compound  space group  theory  maximum Pourbaix decomposition energy per Mo atom at pH 0 from −0.2 to 0.2 V [eV]
HgMo3Te3  P63/m  derived from a Pourbaix diagram (r2SCAN, with tabulated energies of ions and oxides)  1.46
Mo3SeS3  R-3  derived from a Pourbaix diagram (r2SCAN+rVV10, with tabulated energies of ions and oxides)  0.62